DFT results

When Ag2CoSn (space group Pmm2) is calculated with PW91, the magnetic moment is 0.40 μ_B/atom. When Al6NP5 (space group C222) is calculated with SevenNet-0 (machine-learned potential), the θ_D from the mean sound velocity is 482.3 K. We ran LDA on Al3NRh (space group Pm-3m) and found that its mass density is 5.560 g/cm^3, its mean distance to the closest neighbouring atom is 2.109 Å, its lattice parameter a is 3.895 Å and its Al-site bond length averaged over the 2 nearest neighbours is 1.948 Å. When Pd4Si4SrZr (space group P4mm) is calculated with LDA, the average DOS within approximately ±0.2 eV of the Fermi level is 0.534 states/eV per atom. When Al6AsP5 (space group P3m1) is calculated with PBEsol, the second-order elastic constant C13 is 45.55 GPa, the second-order elastic constant C33 is 161.6 GPa and the second-order elastic constant C44 is 39.18 GPa. We ran PBEsol on AsCuPtS2 (space group Cmc21) (+1.2% uniaxial strain along [010]) (remark: doubtful) and found that its average DOS within approximately ±0.2 eV of the Fermi level is 0.100 states/eV per atom. When Al4CoCu2Ir (space group Cmm2) (+2.25% uniaxial strain along [010]) is calculated with PBE, the ΔE vs. the undeformed cell is 5.264 meV/atom and the uniaxial stress (+ tensile, − compressive) is 5.679 GPa. We ran PBEsol on Ba2SmCu3O7 (space group Pmmm) (-3% biaxial strain in the (001) plane) and found that its lattice parameter a is 3.689 Å, its unit cell dimension b is 3.759 Å, its c is 11.85 Å, its mass density is 7.353 g/cm^3, its mean distance to the closest neighbouring atom is 2.033 Å and its d_min(Sm–first shell) is 2.374 Å. Measurements on Ba2SmCu3O7 (Pmmm) find a = 3.85, b = 3.906, c = 11.734 Å (diffraction, on the paper's own axes). We ran PBEsol on BrCuIn2Se3 (space group P1) (+2% uniaxial strain along [100]) and found that its reciprocal of the direction-averaged inverse hole effective mass is 0.577 mₑ. When Hf3V2Se10 (space group P-3m1) (-1.5% biaxial strain in the (0001) plane) is calculated with PBE+D3(BJ), the strain component in the direction normal to (0001) is 0.813 %. We ran GW (G₀W₀@PBE) on I2Li4Se2Sr (space group P4/mmm) and found that its calculated bandgap energy is 3.85 eV. When indium oxyfluoride (space group Fddd) is calculated with HSE06@PBE, the calculated direct gap E_g,dir is 3.055 eV.